Ba3Bi2(PO4)4 (C2/c): calculated and measured properties

### Volume
| source | value | notes |
|---|---|---|
| DFT-r2SCAN | 14.8 Å³/atom | calculated |
| DFT-HSE06 | 15.01 Å³/atom | calculated |
| measured | 14.60 Å³/atom | diffraction |